orthorhombic Ga5Al3Sb4As4 (Amm2), +3% axial strain in the [100] direction by PET-OMat-S (machine-learned potential) (remark: without LO-TO splitting) -> highest Γ-point phonon frequency 322 1/cm
monoclinic Ta2VCrCo2 (C2/m) by HSE06 -> density of states within about 0.2 eV of the Fermi energy 0.683 states/eV per atom, isotropic shear modulus μ (Hill approximation) 108.7 GPa, modulus of elasticity (Hill average) 286.0 GPa, νH 0.315, isotropic aggregate VP 5.730 km/s, transverse sound velocity vt of the polycrystalline aggregate 2.977 km/s
hexagonal SrMn2H6 (P6/mmm) by r2SCAN -> lowest ω_opt(Γ) (< 0 if imaginary) 119.9 1/cm
tetragonal Hf2N2O (I4/mmm) by SevenNet-l3i5 (machine-learned potential) -> volume per atom 17.4 Å3/atom
tetragonal LaRuIrGa2 (I-4m2) by HSE06 (remark: without LO-TO splitting) -> highest Γ-point phonon frequency 266 1/cm
tetragonal Cd2SnGeP4 (I-4), +3.6% biaxial (100) strain at constant perpendicular cell length by r2SCAN (remark: without LO-TO splitting) -> highest Γ-point phonon frequency 329 1/cm
hexagonal Ga4Se3S (P63mc), +1.2% (0001) biaxial strain by SevenNet-0+D3(BJ) (machine-learned potential) -> lowest ω_opt(Γ) (< 0 if imaginary) 11.25 1/cm
trigonal Hg5BeSe2Te4 (P3m1) by MACE-MPA-0 (machine-learned potential) -> elastic stiffness constant C44 13.43 GPa, νH 0.334, isotropic aggregate VP 2.864 km/s, transverse sound velocity vt of the polycrystalline aggregate 1.430 km/s, Debye temperature from elastic wave velocities 149.7 K
Ga4AlAs2Sb3 (Cm) by r²SCAN+rVV10 -> mh* (harmonic average over directions) 0.116 m₀
trigonal NiAuPb2 (P-3m1) by RPA@r²SCAN -> formation energy from the elements 0.01 eV per atom
Na2AlGaSe4 (I-4) by PET-OMAD-S (machine-learned potential) -> compression modulus 29 GPa
trigonal In2Al4N3As3 (P3m1), at the lattice parameters of In2Al4N3P3 by r2SCAN -> lowest ω_opt(Γ) (< 0 if imaginary) 37.22 1/cm
orthorhombic Ta2NbAsN2 (Amm2) by HSE06 -> lowest ω_opt(Γ) (< 0 if imaginary) 161.0 1/cm
rhombohedral Bi2Te3, uniaxial strain ∥ [1-100]: -3.6%, transverse dimensions constant by HLE16 -> calculated energy gap 0.88 eV; vs observed: unstrained Bi2Te3 (trigonal, R-3m): band gap = 0.13 eV
orthorhombic SnGeSi6 (Pmm2), at 2 GPa by GFN1-xTB (tight binding) -> volume per atom 22.8 Å3/atom
MnFe2Al (Fm-3m) by PET-OMat-S (machine-learned potential) (remark: not the ground state) -> lowest ω_opt(Γ) (< 0 if imaginary) 235.1 1/cm
rhombohedral AlRhF6 (R-3) by PET-MAD-S 1.6+D3(BJ) (machine-learned potential) -> formation energy from the elements -2.81 eV per atom
monoclinic SrV2O6 (C2/m), +1.6% (010) biaxial strain by r2SCAN -> lowest ω_opt(Γ) (< 0 if imaginary) 78.94 1/cm, ⟨ε∞⟩ 4.367, isotropically averaged refractive index n(λ → ∞) 2.090
orthorhombic SrAu2AlSn (Imm2) by PET-OMat-S (machine-learned potential) -> compression modulus 59 GPa
Ba3BeN2O (P4/mmm) by PBEsol -> formation energy from the elements -1.27 eV per atom
rhombohedral TaS2 (R-3m), -2.4% biaxial (0001) strain at constant perpendicular cell length by OFR2 -> density of states within about 0.2 eV of the Fermi energy 0.458 states/eV per atom, avg. Fermi velocity vF 5.562 10⁵ m/s
orthorhombic KGaH2 (Cmcm) by SG4 (remark: doubtful) -> static dielectric constant 10.3
TaIrSi (F-43m), -1.5% biaxial strain in the (001) plane by r2SCAN -> mass per unit volume 13.00 g/cm3, nearest-neighbor distance averaged over all atoms 2.554 Å, minimum first-shell coordination distance d_min of Ta 2.554 Å, maximum distance from Ta to its first-shell neighbors 2.554 Å, perpendicular strain ε⊥ along the (001) normal 1.764 %
hexagonal Ba3As2P (P-62m) by r2SCAN (remark: without LO-TO splitting) -> highest Γ-point phonon frequency 410 1/cm
Ru2Ti3Al (Amm2) by r2SCAN -> density of states within about 0.4 eV of the Fermi energy 1.001 states/eV per atom, frequency of the highest optical mode at Γ in the computed cell 363.7 1/cm, E_mix (ref. RuAl2 and RuTi2, both I4/mmm) 20.48 meV atom⁻¹
MnP-type NiSi (Pnma), -2% axial strain in the [001] direction by r2SCAN -> a 5.119 Å, lattice parameter b 3.386 Å, c-axis length 5.448 Å, mass per unit volume 6.104 g/cm3, nearest-neighbor distance averaged over all atoms 2.261 Å, minimum first-shell coordination distance d_min of Ni 2.261 Å; vs observed: NiSi (Pnma): a = 5.175, b = 3.332, c = 5.609 Å (diffraction, on the paper's own axes); unstrained NiSi (B31 (MnP type), Pnma): density = 5.86 g/cm³
W4S6TeSe (Cm) by vdW-DF-cx -> electron effective mass m* 0.54 m₀
trigonal LiAgCu (P3m1), at the lattice parameters of PdAgCu by PBEsol -> ab-plane electron-phonon resistivity at 300 K 5.370 μΩ-cm, phonon-limited electrical resistivity ρc at 300 K 14.10 μΩ-cm, electron-phonon coupling constant λ 0.337, mean free path of electrons at 300 K 13.53 nm
rhombohedral MgMnC2O6 (R-3), -1.5% (10-10) biaxial strain by optB88-vdW+U -> maximum spin magnetic moment on a single atom 4.660 μB
3R-WS2 (R3m), +1% uniaxial strain along [11-20], other dimensions held by LDA -> calculated smallest direct gap 1.748 eV; vs observed: unstrained WS2 (3R, R3m): smallest direct gap = 2.06 eV (77 K, A exciton transition energy, exciton binding not added)
tetragonal MgSc3Fe2 (P4/mmm) by r2SCAN -> calculated energy gap 0.00 eV
monoclinic Ag4Cd2Si2Se7S (Pm) by PBEsol -> formation energy from the elements -0.35 eV per atom